DFT results

indium aluminum oxide (InAl3O6) (C2/m, monoclinic) / DFT (PBEsol) / theoretical band gap: 3.3 eV
B2PN (P-4m2, tetragonal) / RPBE / theoretical band gap: 0.5 eV
t-HfO2 / GW (G₀W₀@PBEsol) / theoretical band gap: 6.2 eV [expt.: HfO2 (monoclinic, P21/c): band gap 5.7 eV]
In2Ga3BSb6 (P3m1, trigonal) / HSE06 hybrid DFT / theoretical band gap: 0.0 eV
InGa3P2As2 (Pmm2, orthorhombic) / PBE0@PBE / theoretical band gap: 2.1 eV
ZrSnS4 (P2/m), +1% uniaxial strain along [001] / DFT-LDA / theoretical band gap: 0.0 eV
CdPb3O4, sheet, +0.8% biaxial strain in its plane / LDA (VWN) / theoretical band gap: 1.5 eV
Sn2TeS (P4/mmm, tetragonal), on the lattice of Pb2TeS / DFT (PBEsol) / theoretical band gap: 0.0 eV
MnP2GeSe6, freestanding sheet / DFT-LDA / theoretical band gap: 0.6 eV
beryllium strontium fluoride (BeSrF4) (Pmmn, orthorhombic) / DFT-LDA / theoretical band gap: 7.0 eV
SnGeSi2O8 (P321, trigonal), P321 order with 0% unlike pairs / HSE06@PBE / theoretical band gap: 4.1 eV
titanium molybdenum nitride (TiMoN2) (P-3m1, trigonal) / AM05 / theoretical band gap: 0.0 eV
SiCO4 (P2_1, monoclinic), +2.4% biaxial strain in the (001) plane, other dimensions held / HSE06@PBE / theoretical band gap: 8.3 eV
CsKNO8I (I-4m2, tetragonal) / revPBE / theoretical band gap: 0.0 eV
tungsten sulfide (WS2) (P6_3/mmc, hexagonal), -1% biaxial strain in the (0001) plane / GW (G₀W₀@PBEsol) / theoretical band gap: 1.4 eV [expt.: unstrained WS2 (P63/mmc): band gap 1.49 eV (scanning tunnelling spectroscopy)]
AlB5N6 (Amm2, orthorhombic) / HSE06@PBE / theoretical band gap: 3.9 eV
Sn2SiGe3 (Imm2) / DFT-LDA / theoretical band gap: 0.0 eV
Ni-Cu-Al compound NiCuAl2 (P4/mmm, tetragonal) / PBE+D2 / theoretical band gap: 0.0 eV
rock-salt YS, at 1.5 GPa / WC / theoretical band gap: 0.0 eV [expt.: YS (Fm-3m) at ambient pressure: band gap 0 eV (a metal, no gap)]
Ba2H6CoO6 (P2_1/c, monoclinic), +3.6% biaxial strain in the (010) plane / DFT (PBE) / theoretical band gap: 0.7 eV
GaAlAsSb (R3m, rhombohedral), +2% biaxial strain in the (10-10) plane / HSE06@PBE / theoretical band gap: 0.7 eV
Ni-Cu compound NiCu3 (Pm-3m, cubic) / r2SCAN meta-GGA / theoretical band gap: 0.0 eV [expt.: Cu0.75Ni0.25 (alloy, Fm-3m): band gap 0 eV (metallic, no gap)]
indium aluminum phosphide (InAl2P3) (Pmm2, orthorhombic), -3.6% biaxial strain in the (010) plane / PW91 / theoretical band gap: 1.0 eV
Co-Ni-Ag compound Co3Ni2Ag (P-3m1, trigonal) / PW91 / theoretical band gap: 0.0 eV